Simulation summary

## tetragonal Ti2RuZn (space group P4/mmm)
DFT-PBEsol results
softest optical mode frequency at q = 0 (negative if unstable): 156.8 cm⁻¹
300 K lattice-scattering resistivity in the basal plane: 22.27 μΩ cm
ρph(300 K) along c: 20.28 μΩ cm
dimensionless electron–phonon coupling λel-ph: 0.188
electron mean free path at 300 K: 10.15 nm

## HfTi2C (space group Cmmm)
DFT-PBEsol results
calculated bandgap energy: 0.00 eV

## trigonal Pb6STe5 (space group P-3m1)
hybrid DFT (HSE06) results
calculated direct band gap: 1.075 eV

## rhombohedral Ba2CoGa (space group R3m)
DFT-PBEsol results
mean atomic volume: 33.1 Å3/atom

## orthorhombic HgZn2S3 (space group Imm2)
vdW-DF3-opt2 results
formation energy: -0.67 eV/atom

## rhombohedral CsScC2S6 (space group R-3)
DFT-PBEsol results
remark: doubtful
relative permittivity εr (electronic contribution, averaged over directions): 5.468
orientationally averaged refractive index in the long-wavelength limit: 2.338

## monoclinic NaInAs2O7 (space group C2)
SevenNet-l3i5 (machine-learned potential) results
Voigt–Reuss–Hill shear modulus: 33.57 GPa
polycrystalline Young's modulus (Hill): 88.95 GPa
isotropic Poisson ratio (VRH): 0.325
longitudinal sound speed in the polycrystalline material: 5.468 km s⁻¹
vt (polycrystal): 2.785 km s⁻¹
Debye temperature derived from elastic moduli: 386.1 K

## tetragonal Hf5AlN4 (space group I4/m), external pressure of 6 GPa
PET-MAD-S 1.6 (machine-learned potential) results
mean atomic volume: 12.8 Å3/atom

## monoclinic Zn3SSeTe (space group Cm)
PET-MAD-S 1.6 (machine-learned potential) results
mean atomic volume: 23.4 Å3/atom

## SrH2CdO2Cl2 (space group P3m1)
DFT (r2SCAN) results
remark: without LO-TO splitting
top zone-centre optical mode: 3765 cm⁻¹

## hexagonal ScHfTi4 (space group P-6)
DFT (r2SCAN) results
mean atomic volume: 19.2 Å3/atom

## Ba2ZnSeO6 (space group Fm-3m)
PET-MAD-S 1.6+D3(BJ) (machine-learned potential) results
remark: without LO-TO splitting
top zone-centre optical mode: 625 cm⁻¹

## CuSe2 (space group P63/mmc)
BLYP results
mean atomic volume: 23.1 Å3/atom
experiment: CuSe2 (Pnnm): volume = 19.43 Å³/atom (diffraction)

## ZrAl2Ge (space group I4/mmm)
DFT (r2SCAN) results
DOS near EF (about ±0.2 eV): 0.379 states/eV per atom
⟨vF⟩: 5.392 10⁵ m/s
Voigt–Reuss–Hill shear modulus: 75.68 GPa
polycrystalline Young's modulus (Hill): 185.8 GPa
stiffness matrix element C11: 211.5 GPa
stiffness matrix element C12: 110.1 GPa

## HfRu2In (space group P4/mmm)
DFT (LDA) results
mean atomic volume: 15.8 Å3/atom

## orthorhombic LaYPtGe (space group Amm2)
optB88-vdW results
remark: doubtful: it includes the strain energy of another functional's geometry
formation energy: -1.05 eV/atom

## Ag2InBSe4 (space group I-4)
MACE-MPA-0 (machine-learned potential) results
stiffness matrix element C44: 17.81 GPa
isotropic Poisson ratio (VRH): 0.378
longitudinal sound speed in the polycrystalline material: 3.578 km s⁻¹
vt (polycrystal): 1.585 km s⁻¹
Debye temperature derived from elastic moduli: 183.9 K

## tetragonal Rb2NaAuO (space group P4/mmm)
DFT-PBEsol results
bulk modulus B: 22 GPa

## rhombohedral InAl5N4P2 (space group R3)
DFT-PBEsol results
formation energy: -0.76 eV/atom

## monoclinic CaMgFe4O6 (space group C2/m)
PBEsol+SOC results
DOS near EF (about ±0.4 eV): 0.539 states/eV per atom
maximum atom-resolved spin moment: 3.603 Bohr magnetons
maximum absolute m_orb over all atomic sites: 0.069 Bohr magnetons

## cubic HfOsIrAl (space group F-43m)
DFT (r2SCAN) results
remark: doubtful
average electron effective mass: 0.40 m0

## rhombohedral NiB4 (space group R-3m), biaxially strained by +2% in the (0001) plane, cell otherwise fixed
MACE-MPA-0 (machine-learned potential) results
softest optical mode frequency at q = 0 (negative if unstable): 189.3 cm⁻¹

## tetragonal PtRhAl2 (space group I4/mmm)
DFT (r2SCAN) results
formation energy: -1.08 eV/atom

## trigonal BeCd2Zn3Te6 (space group P3m1)
PET-OMat-S (machine-learned potential) results
Voigt–Reuss–Hill shear modulus: 17.42 GPa
polycrystalline Young's modulus (Hill): 45.62 GPa
stiffness matrix element C11: 63.71 GPa
stiffness matrix element C12: 26.66 GPa
stiffness matrix element C13: 24.91 GPa
stiffness matrix element C33: 79.70 GPa